DFT-HSE06 gives P2H in C2/m, no. 12 a calculated band gap E_g of 2.3 eV.
DFT-HSE06 predicts that Ac2NI2Cl in Ibam has a calculated band gap E_g of 3.6 eV.
r2SCAN+U gives Ca3Fe2TiO8 in P21, no. 4 a calculated band gap E_g of 2.6 eV.
DFT-HSE06 predicts that Sr3SbN in P63/mmc has a calculated band gap E_g of 1.5 eV. In experiments on Sr3SbN (Pm-3m), the optical gap is 1.15 eV (at an unstated temperature, by diffuse reflectance, on a powder).